wurtzite MgSe (space group P6_3mc) by LDA → V/N 26 Å3/atom
Pd3AgCu2Sn2 intermetallic (space group Pm), (001) biaxial strain, ε = -0.8% by MACE-MPA-0 (machine-learned potential) → V/N 16 Å3/atom
WNiCuAl intermetallic (space group P4mm) by PBE → V/N 13 Å3/atom
rock-salt VN (space group Fm-3m) by PBE → V/N 9 Å3/atom; vs lab value: volume = 8.77 Å³/atom (diffraction)